{"formula": "RbScO2", "sg": "P63/mmc", "case": "at 4.5 GPa", "xc": "PET-OMAD-S (machine-learned potential)", "volume [A^3/atom]": 14, "measured": "RbScO2 (P63/mmc) at ambient pressure: volume = 14.63 Å³/atom (diffraction)"}
{"formula": "MgNi2In", "sg": "P63/mmc", "xc": "SevenNet-0 (machine-learned potential)", "volume [A^3/atom]": 15}
{"formula": "Li3MoS3F3", "sg": "R3", "xc": "DD-PBE0", "calculated min. direct gap [eV]": 1.631}
{"formula": "Ba3LaN4", "sg": "I4/mmm", "xc": "optB86b-vdW", "electronic DOS in a window of about ±0.2 eV centered on the Fermi energy [states/eV per atom]": 0.424}